{"formula": "ScGaN2", "sg": "R-3m", "xc": "GGA-PBEsol", "unit-cell parameter a [Å]": 3.106, "length of lattice vector c [Å]": 14.76, "density [g/cm^3]": 5.768, "average nearest-neighbor distance ⟨d_NN⟩ [Å]": 2.162}
{"formula": "M'-TaLuO₄", "sg": "P2/c, No. 13", "case": "+1% uniaxial strain along [010]", "xc": "r2SCAN meta-GGA", "conduction-band effective mass [m_e]": 2.10}
{"formula": "AlCuCl₄", "sg": "P2/m, No. 10", "case": "-2.4% uniaxial strain along [100]", "xc": "r2SCAN meta-GGA", "remark": "doubtful: it includes the strain energy of another functional's geometry", "E_strain [meV per atom]": 3.813}
{"formula": "Sn₃Ni₁₂Sb", "sg": "Pmm2, No. 25", "xc": "GGA-PBEsol", "average volume per atom [Å3/atom]": 12.4}
{"formula": "CdHg2Te3", "sg": "Imm2", "case": "+2.4% biaxial strain in the (001) plane", "xc": "GGA-PBEsol", "calculated energy gap [eV]": 0.00}
{"formula": "BiCu₃PAs₂", "sg": "P6̄m2, No. 187", "xc": "PET-MAD-S 1.6 (machine-learned potential)", "remark": "without LO-TO splitting", "ω_max(Γ) [cm-1]": 346}
{"formula": "FeYS₃", "sg": "Pm3̄m, No. 221", "xc": "GGA-PBE", "average volume per atom [Å3/atom]": 18.6}
{"formula": "AgIn₂Sr", "sg": "P4/mmm, No. 123", "case": "+1.5% uniaxial strain along [100]", "xc": "GGA-PBE", "average volume per atom [Å3/atom]": 27.0}
{"formula": "SiO₂", "sg": "Pna2₁, No. 33", "case": "+1.6% uniaxial strain along [001]", "xc": "GGA-PBEsol", "E_strain [meV per atom]": 0.680, "tension-positive uniaxial stress [GPa]": 0.949}
{"formula": "Zn2Ge2N3Cl3", "sg": "R3", "xc": "PBEsol+D3", "calculated smallest direct gap [eV]": 1.140}
{"formula": "Nb₂AsP₃", "sg": "Cm, No. 8", "case": "-1.5% uniaxial strain along [001]", "xc": "GGA-PBE", "average volume per atom [Å3/atom]": 16.6}
{"formula": "Al₂Ga₂NAs₃", "sg": "Cm, No. 8", "xc": "GGA-PBE", "average volume per atom [Å3/atom]": 20.2}
{"formula": "TiCuRbN₂", "sg": "P4̄m2, No. 115", "case": "-0.75% uniaxial strain along [001]", "xc": "GGA-PBEsol", "remark": "doubtful", "average transverse strain [%]": 0.063}
{"formula": "rock-salt TiN", "sg": "Fm-3m", "case": "+1.5% biaxial strain in the (001) plane", "expt.": "unstrained TiN (Fm-3m): volume = 9.51 Å³/atom (diffraction)", "xc": "r2SCAN meta-GGA", "average volume per atom [Å3/atom]": 9.7}
{"formula": "AgZn3SbO6", "sg": "R-3c", "xc": "MACE-MPA-0 (machine-learned potential)", "lowest zone-centre optic mode frequency (negative when imaginary) [cm-1]": -86.63}
{"formula": "SnPbGe2", "sg": "P-4m2", "case": "-1% biaxial strain in the (110) plane", "xc": "optB86b-vdW", "average volume per atom [Å3/atom]": 31.0}
{"formula": "MgZnNF", "sg": "P3m1", "xc": "GGA-PBE", "incompressibility [GPa]": 81}
{"formula": "LaPbP", "sg": "P-6m2", "xc": "GGA-PBEsol", "ΔH_f [eV/atom]": -0.53}
{"formula": "TaSiGe₂", "sg": "P3m1, No. 156", "xc": "GGA-PBE", "density of states at the Fermi energy [states/eV per atom]": 0.804, "mean Fermi velocity ⟨v_F⟩ [10⁵ m/s]": 2.412}
{"formula": "hexagonal-diamond Ge", "sg": "P63/mmc", "xc": "LAK", "calculated energy gap [eV]": 0.20}
{"formula": "CuAu-ordered GaAlAs₂", "xc": "GW (G0W0 from LDA)", "calculated energy gap [eV]": 1.28}
{"formula": "ZrHf₃O₈", "sg": "Amm2, No. 38", "case": "-0.75% biaxial strain in the (001) plane", "xc": "GGA-PBE", "maximum distance from O to its first-shell neighbors [Å]": 2.072, "out-of-plane strain normal to (001) [%]": 0.327}
{"formula": "Al₂LuScO₆", "sg": "P3̄m1, No. 164", "xc": "HSE06 hybrid DFT", "calculated energy gap [eV]": 5.51}
{"formula": "TaRbCs₂O₈", "sg": "I4̄2m, No. 121", "xc": "PW91", "calculated energy gap [eV]": 3.64}